DFT results

Compound & Symmetry & Case & Method & Remark & Result & expt. \\
\hline
Mo substituting for Si at the coincidence interface of tetragonal MoSi2(110) with Si-terminated 3C-SiC(111) & - & 0.71 nm² per antisite atom, 4:9 surface unit cells, rotation angle 0.1°, misfit strains of -2% and -2.3% taken up by SiC & r2SCAN meta-GGA & not checked against measurements; an idealized interface, with no sites tried inside the SiC & free-surface segregation energy from a substitutional site in bulk MoSi2 (negative if bound) (antisite atom on the MoSi2 fracture surface) -2.99 eV & - \\
amorphous Ga2O3 & - & O atom (neighbours Ga at 1.88 Å (which has 5 O), Ga at 1.91 Å (6 O), Ga at 1.94 Å (4 O); 2.69 Å from the defect) at an O vacancy (charge +1; the missing O was bonded to 3 Ga; nearest metals Ga at 1.7 Å, Ga at 1.7 Å, Ga at 2.5 Å, Ga at 3.1 Å and Ga at 3.1 Å) & r2SCAN meta-GGA & a learned potential made the glass; this form is never the stable one in HSE06 & net s spin on the atom (in its PAW sphere) 0.012 electrons; net p spin on the atom (in its PAW sphere) 0.091 electrons & - \\
a-SiO2 & - & one Cl2 molecule, min.-energy site, 1 cell, d(center–nearest atom) = 3.34 Å in pristine glass, min. contact d(Cl···O) = 2.79 Å & rev-vdW-DF2 on r²SCAN+rVV10 geometries & not checked against measurements; a learned potential made the glass & solution energy (from the free gas, negative if bound) -0.57 eV & - \\
hydroxylated monoclinic HfO2(-111), with 2.3 terminal OH and 2.3 bridging OH per nm² & - & Hf atom (in C7H12HfNO; bonded to O, N and 5 C, and to 2 O of the surface) of the adsorbed product of the step O-Hf(C5H5)(NMe2)2* + H2O → O-Hf(C5H5)(NMe2)(OH)* + HNMe2 (earlier: HfCp(NMe2)3 binds at O-H and loses NMe2 as HNMe2), coverage 0.76 per nm² & r²SCAN+rVV10 & the product may have lower forms & height above the adsorbate-free surface's top heavy atom 0.9 Å & - \\
W & Im-3m, #229 & randomly placed interstitial B atoms, defect-to-lattice-site ratio 3.0:100 & r²SCAN on PBEsol geometries & - & density of states at the Fermi level 0.43 states/(eV atom) & - \\
Hf(OiPr)4 adsorbed on amorphous Al2O3 with 7.2 OH per nm² & - & coverage 0.45 per nm², intact & r²SCAN+rVV10 & one small patch, and a learned potential made the glass; the surface is metastable, as it has a lower form & shortest bond from adsorbate Hf to surface O 2.39 Å; shortest bond from adsorbate O to surface Al 1.84 Å; largest change in Hf-O bond length on adsorption 0.333 Å; largest change in C-O bond length on adsorption 0.029 Å & - \\
Aurivillius-phase SrBi2Ta2O9 & Cmc21 & Sn on Bi's site & r²SCAN with HSE06 band edges & such peaks were too low in GaN; this method missed its lab check on levels & emission peak if radiative (hole capture at charge -1) 1.05 eV & - \\
HfZrO4 & Pc, #7 & complex of the oxygen self-interstitial and the oxygen self-interstitial, polar orthorhombic phase, Hf and Zr in alternate (001) planes, charge -1, spin 1/2, about C1 symmetry, nucleus: O with 1 O at 1.43 Å, 1 Hf at 2.09 Å and 2 Zr at 2.14 to 2.82 Å, part of the defect, 2.75 Å from the atom with the most spin & r²SCAN on HSE06 geometries & this charge is never the stable one; in a test radical the isotropic part was over 25% off the all-electron value & isotropic ¹⁷O hyperfine coupling a 0.77 MHz; axial ¹⁷O hyperfine coupling b (A∥ = a + 2b) -0.28 MHz & - \\
isolated neutral Rh–La atom pair & - & lowest state found, impact parameter b = 0, vs. Ecm & scalar-relativistic ωB97M-V & not checked against measurements & distance of closest approach (at 1000 eV) 0.718 Å; distance of closest approach (at 3000 eV) 0.521 Å & - \\
a 5-layer stack of WSe2 in AbA CaC AbA BcB CaC stacking & - & sites lettered from the bottom, anions in capitals & optB86b-vdW & not checked against measurements & spacing between the facing atomic planes of layers 1 and 2 (from the bottom) 3.199 Å; spacing between the facing atomic planes of layers 2 and 3 (from the bottom) 3.198 Å; spacing between the facing atomic planes of layers 3 and 4 (from the bottom) 3.197 Å; spacing between the facing atomic planes of layers 4 and 5 (from the bottom) 3.198 Å & - \\
cleavage of the Si–Si bond in the Si cluster model Si(OH)3-SiH3 by aqueous F⁻ & - & 4 additional explicit water molecules, 1 M etchant, associative mechanism & ωB97M-V/SMD//B3LYP-D4 & this method missed its lab check & electronic energy of the reactant complex relative to the separated reactants -58.7 kJ/mol; electronic energy of the first transition state relative to the separated reactants (Si-F forms) -34.0 kJ/mol; electronic energy of the first intermediate relative to the separated reactants (adduct) -48.4 kJ/mol; electronic energy of the second transition state relative to the separated reactants (Si-Si breaks) -23.8 kJ/mol; electronic energy of the second intermediate relative to the separated reactants (with the bond broken and a new group on the center) -50.7 kJ/mol; electronic energy of the third transition state relative to the separated reactants (H transfer) -33.1 kJ/mol & - \\
otherwise H-covered Ge(001) with a (2×1) reconstruction & - & reaction BH3(g) → BH2* + H* (dissociative adsorption) at the two atoms of one dimer (bare Ge and bare Ge), slab model with a 2.56 nm² lateral cell & HSE06-D3(BJ)//r²SCAN+rVV10 with a ωB97M-V cluster correction & r2SCAN+rVV10 missed its lab check on barriers & activation barrier (from the adsorbed state) 0.02 eV; transition-state energy (relative to the separated reactants) -1.37 eV & - \\
reaction Ti(CH3CH(CH3)O)4(NH2)* + H* → Ti(CH3CH(CH3)O)3(NH2)* + CH3CH(CH3)OH* on N/Ti-terminated TiN(100) & - & - & optB88-vdW//rev-vdW-DF2 & the same calculation in rev-vdW-DF2 missed its lab check; the saddle is only one stage's, and another may be higher; the barrier may be too low, as DFT didn't follow the whole path; DFT didn't follow the whole path & activation barrier from the separately adsorbed reactants 1.54 eV & - \\
organosilicate glass (SiCOH) with CH2 as a quarter of its bridges (modelled as Si32C16O48H32) & - & reaction Si-C + H2O → Si-OH + H-C of one molecule with one Si-C bond, at one 1.86 Å bond picked as typical, with the attacked Si bonded to 2 O and 2 C, and the leaving C to 2 H and 2 Si at angles of 108°, 110° and 118° to the bond & transition-state theory on r²SCAN+rVV10 & not checked against measurements; the glass is a bond-switching model; no tunnelling or back reaction & log10 of the prefactor in s⁻¹ (including the zero-point term, 25 °C) 13.7; log10 of the rate constant in s⁻¹ (once the molecule is beside the bond, 400 °C) -6.3; log10 of the rate per bond in s⁻¹ (in equilibrium with the gas at 1 bar, 400 °C) -9.1; log10 of the prefactor in s⁻¹ (including the zero-point term, 400 °C) 12.5; log10 of the rate constant in s⁻¹ (once the molecule is beside the bond, 900 °C) 1.3; log10 of the rate per bond in s⁻¹ (in equilibrium with the gas at 1 bar, 900 °C) -2.8 & - \\
aqueous cleavage of the Hf-N bond of Hf(NH2)3-NHHf(NH2)3 (a cluster model of a nitrogen-rich nitride of Hf) by water & - & microsolvated by 3 additional waters, hydrolysis in pure water & r²SCAN-D4/SMD//B3LYP-D4 & this method missed its lab check; includes the metal's uptake of water; the metal may hold too few waters; forms with a further bridge, which can be much lower, were left out & Gibbs energy of the reactant complex relative to the separated reactants (25 °C) -402.1 kJ/mol; Gibbs energy of the transition state relative to the separated reactants (Hf-N breaks, 25 °C) -358.0 kJ/mol; Gibbs energy of the product complex relative to the separated reactants (25 °C) -366.6 kJ/mol & - \\
Ti3Al & P63/mmc & - & RPBE//rev-vdW-DF2 & - & formation energy -0.3 eV per atom & formation enthalpy = -96 kJ/mol \\